PBEsol predicts that SiGe (Ama2) (+1% uniaxial deformation along [010]) (remark: without LO-TO splitting) has a highest zone-center phonon frequency of 466 cm⁻¹. As measured, Si0.5Ge0.5 (diamond-type random alloy, Fd-3m) has a highest zone-centre phonon of 490 cm⁻¹ (film, 300 K, Raman scattering).
MACE-MPA-0 (machine-learned potential) gives BaAl2ZrO6 (P4/mmm) (remark: without LO-TO splitting) a highest zone-center phonon frequency of 831 cm⁻¹.
PBEsol predicts that half-Heusler MgCuSb (F-43m) ((001) biaxial strain, ε = +1.5%) (remark: without LO-TO splitting) has a highest zone-center phonon frequency of 223 cm⁻¹.
PBEsol predicts that S2MoO9 (P4/mmm) (remark: without LO-TO splitting) has a highest zone-center phonon frequency of 849 cm⁻¹.
PET-OMAD-S (machine-learned potential) predicts that tetragonal BaTiO3 (pressure: 4 GPa) (remark: without LO-TO splitting) has a highest zone-center phonon frequency of 497 cm⁻¹. As measured, BaTiO3 (P4mm) at ambient pressure has a highest zone-centre phonon of 515 cm⁻¹ (single crystal, Raman).
MACE-MPA-0 (machine-learned potential) gives IrNi7Ge2Si6 (Pm) (remark: without LO-TO splitting) a highest zone-center phonon frequency of 387 cm⁻¹.
PBEsol gives NbN (P63mc) (remark: without LO-TO splitting) a highest zone-center phonon frequency of 636 cm⁻¹.
SevenNet-0 (machine-learned potential) gives MgZnSnO4 (Imma) (remark: without LO-TO splitting) a highest zone-center phonon frequency of 608 cm⁻¹.
PET-OMAD-S (machine-learned potential) predicts that Cs2CuInCl6 (P-3m1) (remark: without LO-TO splitting) has a highest zone-center phonon frequency of 270 cm⁻¹.
r²SCAN predicts that CdHg3STe3 (Pmm2) (remark: without LO-TO splitting) has a highest zone-center phonon frequency of 228 cm⁻¹.
SevenNet-l3i5 (machine-learned potential) predicts that SrHfO3 (R3m) (pressure: 10 GPa) (remark: without LO-TO splitting) has a highest zone-center phonon frequency of 637 cm⁻¹.
r²SCAN gives AlIn2GaAs4 (P-42m) (+1.6% uniaxial strain along [001]) (remark: without LO-TO splitting) a highest zone-center phonon frequency of 336 cm⁻¹.
PET-OMAD-S (machine-learned potential) predicts that trigonal Te (P3121) (under uniaxial strain of +2.25% in the [1-100] direction, other dimensions fixed) (remark: without LO-TO splitting) has a highest zone-center phonon frequency of 129 cm⁻¹. When unstrained Te (trigonal, P3121) is measured, the highest zone-centre phonon is 140 cm⁻¹ (300 K, Raman scattering).
MACE-MPA-0 (machine-learned potential) gives YPbPTe (P4/mmm) (remark: without LO-TO splitting) a highest zone-center phonon frequency of 168 cm⁻¹.
PET-MAD-S 1.6 (machine-learned potential) gives BGaAl2Sb4 (Cm) (remark: without LO-TO splitting) a highest zone-center phonon frequency of 516 cm⁻¹.
r²SCAN+rVV10 predicts that Bi5AsSe3Te3 (P3m1) (remark: without LO-TO splitting) has a highest zone-center phonon frequency of 186 cm⁻¹.
PBEsol predicts that alpha-CTa2 (P-3m1) (remark: without LO-TO splitting) has a highest zone-center phonon frequency of 666 cm⁻¹.
rigid-ion Morse (force field) predicts that SnSi3O8 (Cmmm) (remark: without LO-TO splitting) has a highest zone-center phonon frequency of 996 cm⁻¹.
PBEsol predicts that SnGe (C2/m) (+2.25% biaxial strain in the (001) plane) (remark: without LO-TO splitting) has a highest zone-center phonon frequency of 158 cm⁻¹.
PET-OMat-S (machine-learned potential) predicts that Mn2Co5Ni (P4/mmm) (remark: without LO-TO splitting) has a highest zone-center phonon frequency of 239 cm⁻¹.
PBE gives GeSi3 (R3m) (remark: without LO-TO splitting) a highest zone-center phonon frequency of 482 cm⁻¹. Experiment gives Si0.75Ge0.25 (diamond-type random alloy, Fd-3m) a highest zone-centre phonon of 502 cm⁻¹ (film, 300 K, Raman scattering).
PET-MAD-S 1.6 (machine-learned potential) predicts that a freestanding sheet of SnIn2Te4 (remark: without LO-TO splitting) has a highest zone-center phonon frequency of 158 cm⁻¹.
PBEsol gives Cd4S3Te (P3m1) (remark: without LO-TO splitting) a highest zone-center phonon frequency of 290 cm⁻¹.
PET-OMat-S (machine-learned potential) predicts that ScNbInC (P-6m2) (remark: without LO-TO splitting) has a highest zone-center phonon frequency of 563 cm⁻¹.